Calculated properties

compound; space group; case; functional; remark; average volume per atom [Å3/atom]; expt.
CsLaTe6Ti2; #187; -; SevenNet-l3i5 (machine-learned potential); -; 31; -
BaSrTi2O6; Pmm2; +0.8% uniaxial strain along [001]; rigid-ion Morse (force field); doubtful; 12; -
In2B3N5; C2; -; PBEsol; -; 9; -
Ge3HfO8; #12; -; r2SCAN; -; 10; -
AlGa3N3P; #8; -2% uniaxial strain along [001]; PBEsol; -; 13; -
ScSe2Tl; #166; -1.2% uniaxial strain along [0001]; PET-OMat-S (machine-learned potential); -; 26; -
delafossite copper indium oxide; -; -; r2SCAN; -; 14; volume = 13.60 Å³/atom (diffraction)
cubic perovskite europium(II) titanate; -; at 3 GPa; PET-OMat-S (machine-learned potential); -; 12; EuTiO3 (Pm-3m) at ambient pressure: volume = 11.91 Å³/atom (diffraction)